Calculated properties

At the HSE06 hybrid DFT level, the indium gallium aluminum nitride InGaAl2N4 (space group #166) (+2% biaxial strain in the (0001) plane) shows a calculated smallest direct gap of 3.438 eV.

According to GW (G0W0 from PBEsol), the cadmium zinc selenide Cd3ZnSe4 (space group #115) has a calculated smallest direct gap of 1.308 eV.

According to vdW-DF-cx, Sr2AgAuBi2 intermetallic (space group #8) (remark: doubtful: it includes the strain energy of another functional's geometry) has an energy of mixing from SrAuBi and SrAgBi in the P63mc structure of 0.748 meV/atom.

At the DFT (PBEsol) level, SbPO4 (space group #63) (remark: without LO-TO splitting) shows a highest zone-center phonon of 1033 cm-1. When SbPO4 (monoclinic layered, P21/m) is measured, the highest zone-centre phonon is 1053 cm⁻¹ (powder, 300 K, Raman scattering).